| formula | space group | case | experiment | theory | remark | result |
|---|---|---|---|---|---|---|
| orthorhombic AsNiPt$_{5}$ | Pmmm, No. 47 | zinc replacing arsenic, 1 in every 4 substituted | - | DFT (PBEsol) | - | lattice parameter a 3.850 Å; unit-cell parameter b 3.844 Å; unit-cell parameter c 7.163 Å; average bond length at the dopant site (8 nearest neighbors) 2.543 Å; change in average atomic volume -0.269 % |
| Rb3PdF5 | P4/mbm | - | a = 7.462, c = 6.457 Å (tetragonal, single crystal) | r2SCAN meta-GGA | - | lattice parameter a 7.409 Å; unit-cell parameter c 6.420 Å |
| In7P2As4Sb | Cm | Ga substituting for In (site 7 of 7), 1 in 21 | - | r2SCAN meta-GGA | - | lattice parameter a 7.469 Å; unit-cell parameter b 4.298 Å; unit-cell parameter c 24.83 Å; average bond length at the dopant site (4 nearest neighbors) 2.496 Å; change in average atomic volume -1.039 % |
| hexagonal Au$_{2}$Nb | P6/mmm, No. 191 | antimony replacing niobium, Sb doping level: 25% | - | r2SCAN meta-GGA | - | lattice parameter a 4.725 Å; unit-cell parameter c 2.782 Å; average bond length at the dopant site (14 nearest neighbors) 3.041 Å; change in average atomic volume 3.902 % |
| In5GaSe3S3 | P3m1 | Te substituting for Se (site 3 of 3), 16.7% Te | - | HSE06+D3 | - | lattice parameter a 3.924 Å; unit-cell parameter c 25.19 Å; average bond length at the dopant site (3 nearest neighbors) 2.760 Å; change in average atomic volume 1.297 % |
| orthorhombic Ag$_{2}$Ca$_{5}$Cd | Fmmm, No. 69 | magnesium replacing silver, 1 in every 8 substituted | - | r2SCAN meta-GGA | - | lattice parameter a 11.48 Å; unit-cell parameter b 11.50 Å; unit-cell parameter c 14.97 Å; average bond length at the dopant site (9 nearest neighbors) 3.253 Å; change in average atomic volume 1.522 % |
| orthorhombic Fe$_{2}$Ni$_{5}$Pt | Cmmm, No. 65 | ruthenium replacing iron, Ru doping level: 25% | - | DFT (PBEsol) | - | lattice parameter a 7.193 Å; unit-cell parameter b 7.156 Å; unit-cell parameter c 3.571 Å; average bond length at the dopant site (12 nearest neighbors) 2.545 Å; change in average atomic volume 1.719 % |
| rhombohedral Co$_{2}$Fe$_{5}$Ni | R3m, No. 160 | manganese replacing iron (site 2 of 5), 1 in every 20 substituted | - | r2SCAN meta-GGA | - | lattice parameter a 4.020 Å; unit-cell parameter c 19.76 Å; average bond length at the dopant site (8 nearest neighbors) 2.497 Å; change in average atomic volume 0.559 % |
| cubic F$_{6}$TiY | Fm-3m, No. 225 | - | - | r2SCAN meta-GGA | - | lattice parameter a 8.278 Å; D$_{calc}$ 2.936 g/cm³; average nearest-neighbor distance 1.991 Å; shortest interatomic distance 1.965 Å |
| tetragonal As$_{2}$CrCuSr | I-4m2, No. 119 | barium replacing strontium, 1 in every 5 substituted | - | r2SCAN meta-GGA | - | lattice parameter a 4.074 Å; unit-cell parameter c 12.56 Å; average bond length at the dopant site (8 nearest neighbors) 3.390 Å; change in average atomic volume 1.617 % |
| rhombohedral FeGa | R-3m, No. 166 | lead replacing gallium (site 1 of 3), 1 in every 13 substituted | - | r2SCAN meta-GGA | - | lattice parameter a 12.55 Å; unit-cell parameter c 7.800 Å; average bond length at the dopant site (12 nearest neighbors) 2.656 Å; change in average atomic volume 2.811 % |
| Cu2ZnSnS4 | I-4 | Ir substituting for Sn, 1 in 4 | - | r2SCAN meta-GGA | - | lattice parameter a 5.397 Å; unit-cell parameter c 10.66 Å; average bond length at the dopant site (4 nearest neighbors) 2.280 Å; change in average atomic volume -2.151 % |
| triclinic PbS$_{2}$Sn | P1, No. 1 | phosphorus replacing sulfur (site 2 of 6), 1 in every 12 substituted | - | DFT (PBEsol) | - | lattice parameter a 4.092 Å; unit-cell parameter b 7.079 Å; unit-cell parameter c 10.88 Å; average bond length at the dopant site (6 nearest neighbors) 2.855 Å; change in average atomic volume -0.927 % |
| triclinic CaCuO$_{8}$W$_{2}$ | P-1, No. 2 | fluorine replacing oxygen (site 4 of 4), 1 in every 32 substituted | - | r2SCAN meta-GGA | - | lattice parameter a 4.893 Å; unit-cell parameter b 5.994 Å; unit-cell parameter c 6.093 Å; ⟨d$_{NN}$⟩ at the dopant site 2.099 Å; change in average atomic volume 0.869 % |
| rhombohedral As$_{3}$STe$_{4}$Y$_{8}$ | R-3m, No. 166 | chlorine replacing tellurium (site 2 of 2), Cl doping level: 12.5% | - | r2SCAN meta-GGA | - | lattice parameter a 8.300 Å; unit-cell parameter c 21.11 Å; average bond length at the dopant site (6 nearest neighbors) 3.131 Å; change in average atomic volume -1.032 % |
| MgLa2HfO6 | R-3 | - | - | HSE06 hybrid DFT | - | lattice parameter a 5.728 Å; unit-cell parameter c 13.78 Å; D$_{calc}$ 7.338 g/cm³; average nearest-neighbor distance 2.128 Å; shortest interatomic distance 2.068 Å |
| hexagonal CrMoN$_{4}$Ta$_{2}$ | P-6m2, No. 187 | - | - | r2SCAN meta-GGA | - | lattice parameter a 2.843 Å; unit-cell parameter c 11.30 Å |
| trigonal Bi$_{2}$PdZr$_{6}$ | P31m, No. 157 | cadmium replacing bismuth, 1 in every 6 substituted | - | r2SCAN meta-GGA | - | lattice parameter a 8.011 Å; unit-cell parameter c 3.663 Å; average bond length at the dopant site (9 nearest neighbors) 3.051 Å; change in average atomic volume -0.550 % |
| Ti4NbGa3 | I4/mmm | - | - | r2SCAN meta-GGA | - | lattice parameter a 4.405 Å; unit-cell parameter c 13.15 Å |
| triclinic C$_{6}$CrTa$_{3}$Ti$_{2}$ | P-1, No. 2 | nitrogen replacing carbon (next to 2 Cr, 3 Ta and 1 Ti), 1 in every 12 substituted | - | DFT (PBEsol) | - | lattice parameter a 3.088 Å; unit-cell parameter b 5.274 Å; unit-cell parameter c 8.098 Å; average bond length at the dopant site (6 nearest neighbors) 2.192 Å; change in average atomic volume -0.162 % |
| rhombohedral HfMoN$_{6}$Nb$_{4}$ | R3, No. 146 | oxygen replacing nitrogen (site 1 of 2), 1 in every 24 substituted | - | r2SCAN meta-GGA | - | lattice parameter a 5.145 Å; unit-cell parameter c 16.81 Å; average bond length at the dopant site (6 nearest neighbors) 2.249 Å; change in average atomic volume 0.192 % |
| AgCaCuSi$_{2}$ | - | slab cut parallel to the (100) plane, ~8 Å thick | - | DFT (PBEsol) | - | lattice parameter a 4.111 Å; unit-cell parameter b 10.16 Å; average nearest-neighbor distance 2.507 Å; thickness d from the bottommost to the topmost atom 6.478 Å |
| tetragonal NbPt$_{9}$Zr$_{2}$ | P4/mmm, No. 123 | - | - | r2SCAN meta-GGA | - | lattice parameter a 3.998 Å; unit-cell parameter c 12.07 Å |
| tetragonal La$_{2}$MgSn$_{8}$ | P4/mmm, No. 123 | - | - | r2SCAN meta-GGA | - | lattice parameter a 4.730 Å; unit-cell parameter c 13.63 Å |
| CrIrMnSi | - | slab cut parallel to the (110) plane, ~8 Å thick | - | DFT (PBEsol) | doubtful | lattice parameter a 4.103 Å; unit-cell parameter b 5.803 Å; average nearest-neighbor distance 2.472 Å; thickness d from the bottommost to the topmost atom 6.488 Å |
| beta-germanium(IV) nitride | - | manganese replacing germanium, 1 in every 18 substituted | - | HSE06 hybrid DFT | - | lattice parameter a 8.032 Å; unit-cell parameter c 3.076 Å; average bond length at the dopant site (4 nearest neighbors) 1.847 Å; change in average atomic volume 0.134 % |
| rhombohedral gallium(II) sulfide | R-3m, No. 166 | - | a = 3.605, c = 23.45 Å (3-layer polytype, powder X-ray diffraction) | r2SCAN+rVV10 | - | lattice parameter a 3.589 Å; unit-cell parameter c 23.25 Å |
| WCr | Pm-3m | - | - | r2SCAN meta-GGA | - | lattice parameter a 3.011 Å; D$_{calc}$ 14.35 g/cm³; average nearest-neighbor distance 2.607 Å; shortest interatomic distance 2.607 Å |
| triclinic Ag$_{2}$SeTe$_{2}$ | P-1, No. 2 | lead replacing silver (next to 3 Ag and 5 Te), 1 in every 12 substituted | - | DFT (PBEsol) | - | lattice parameter a 4.735 Å; unit-cell parameter b 7.695 Å; unit-cell parameter c 7.649 Å; average bond length at the dopant site (8 nearest neighbors) 3.258 Å; change in average atomic volume 6.000 % |
| triclinic N$_{6}$Zn | P1, No. 1 | - | - | r2SCAN meta-GGA | - | lattice parameter a 5.632 Å; unit-cell parameter b 6.168 Å; unit-cell parameter c 7.183 Å |
| Ca2Pt3InGa4 | P-4m2 | - | - | r2SCAN meta-GGA | - | lattice parameter a 4.229 Å; unit-cell parameter c 10.94 Å |
| Mg2VRh5B2 | P4/mbm | Ti substituting for V, 1 in 4 | - | r2SCAN meta-GGA | - | lattice parameter a 9.373 Å; unit-cell parameter c 2.905 Å; average bond length at the dopant site (10 nearest neighbors) 2.644 Å; change in average atomic volume 0.405 % |